Q: What does diffusion Monte Carlo on cohesion (with LDA's fixed nodes, against r2SCAN) give for Ba2SeO5 (Fmm2)?
A: The change in cohesive energy on going from DFT to diffusion QMC is -0.11 eV per atom.

Task: estimate the DFT (r2SCAN) result for a SrCaGe(100) slab (No. 62).
Answer: surface energy σ 0.68 J m⁻²

Q: What does the RPA on the bulk modulus (on r2SCAN's orbitals) give for Cs3OBr (No. 221)?
A: The B0 (RPA) is 18 GPa.

Task: estimate the DFT (r2SCAN) result for VCr2C2 (No. 36).
Answer: enthalpy of formation -0.18 eV per atom

Task: estimate the hybrid DFT (HSE06) result for ScIn(BO3)2 (No. 148).
Answer: calculated smallest direct band-gap energy Eg,dir 6.29 eV

Task: estimate the DFT (r2SCAN) result for a Ni2V4O9(101) slab (No. 9).
Answer: surface energy σ 1.26 J m⁻²

Q: What does DFT (r2SCAN) give for NdTh5 (P4/mmm)?
A: The modulus of rigidity is 35 GPa and the elastic modulus is 85 GPa.

Q: What does r2SCAN+rVV10 give for MgCdSn2As4 (I-4)?
A: The D_calc is 5.06 g/cm^3, the energy relative to competing phases is 0 meV/atom and the cohesive energy Ec is 3.08 eV per atom.

Task: estimate the DFT (r2SCAN) result for a MnAl5(13-1) slab (No. 12).
Answer: work function 4.09 eV

Q: What does hybrid DFT (HSE06) give for K2SrF4 (No. 55)?
A: The calculated Eg is 8.09 eV.

Q: What does DFT (r2SCAN) give for Mn3Fe2Si3 (No. 193)?
A: The bulk modulus K is 161 GPa.

Q: What does DFT (r2SCAN) give for CaBe2Ge2-type LaPt2Ge2 (treated as non-magnetic)?
A: The enthalpy of formation is -1.03 eV per atom.

Task: estimate the r2SCAN+U result for O'3-NaNiO2.
Answer: modulus of rigidity 81 GPa and elastic modulus 199 GPa

Q: What does PBEsol+DMFT at 600 K, paramagnetic give for Fe3(SO4)4·2H2O (No. 14)?
A: The maximum root-mean-square z component of the instantaneous local moment in DMFT is 4.78 μB and the largest long-time local moment (z component, paramagnetic DMFT) is 4.75 μB.

Task: estimate the DFT (r2SCAN) result for Sr6ZrO8 (Fm-3m).
Answer: D_calc 4.74 g/cm^3, energy relative to competing phases 19 meV/atom and cohesive energy Ec 5.76 eV per atom

Q: What does r2SCAN+rVV10 give for matlockite-type BaBrF?
A: The modulus of rigidity is 21 GPa and the elastic modulus is 54 GPa.

Task: estimate the r2SCAN+rVV10 result for AgCuZnGeTe4 (No. 82).
Answer: calculated Eg 0.00 eV

Task: estimate the r2SCAN+rVV10 result for Hf3ZrO8 (No. 121).
Answer: modulus of rigidity 74 GPa and elastic modulus 198 GPa

Task: estimate the DFT (r2SCAN) result for a Ti5NbC5(131) slab (No. 8).
Answer: surface energy σ 2.01 J m⁻²

Q: What does DFT (r2SCAN) give for the (100) surface of SrCu3Sn4O12 (Im-3) (remark: may be polar)?
A: The surface energy σ is 1.37 J m⁻².

Task: estimate the r2SCAN+D4 result for ZrVI6 (No. 162).
Answer: interchain Eb 114 meV/Å and ΔE (isolated chain − lowest-energy solid) 114 meV/Å

Q: What does DFT (r2SCAN) give for SnMo6Se8 Chevrel phase?
A: The D_calc is 6.89 g/cm^3, the energy relative to competing phases is 28 meV/atom, the cohesive energy Ec is 4.39 eV per atom and the electronic DOS g(EF) is 0.45 per eV per atom.

Q: What does r2SCAN+rVV10 give for a Pt2Se3(0001) slab (No. 166)?
A: The work function is 5.18 eV.

Task: estimate the DFT (r2SCAN) result for LiAg5Au4 (P-1).
Answer: mean atomic volume 17.0 Å³/atom

Task: estimate the DFT (r2SCAN) result for Zr5CrSb2 (No. 140).
Answer: bulk modulus K 110 GPa

Task: estimate the DFT (r2SCAN) result for Cu3SiO4 (Cmme).
Answer: bulk modulus K 105 GPa

Measurements on BaZnOS (Cmcm) find a volume of 19.47 Å³/atom (240 K, diffraction).
Task: estimate the r2SCANh result for BaZnOS (No. 63).
Answer: mean atomic volume 19.5 Å³/atom

Q: What does DFT (r2SCAN) give for Ti2Nb2C3 (No. 12)?
A: The D_calc is 6.25 g/cm^3, the energy relative to competing phases is 11 meV/atom, the cohesive energy Ec is 7.25 eV per atom and the electronic DOS g(EF) is 0.32 per eV per atom.

Q: What does DFT (r2SCAN) give for CaAsP2 (No. 2)?
A: The D_calc is 3.45 g/cm^3, the energy relative to competing phases is 9 meV/atom and the cohesive energy Ec is 3.65 eV per atom.

Q: What does DFT (r2SCAN) give for SrCr10O15 (No. 64)?
A: The enthalpy of formation is -2.38 eV per atom.

Q: What does r2SCAN0 give for GeMoO4 (No. 12)?
A: The calculated Eg is 2.51 eV.

Q: What does DFT (r2SCAN) give for CaTi2N3 (No. 71)?
A: The mean atomic volume is 11.9 Å³/atom.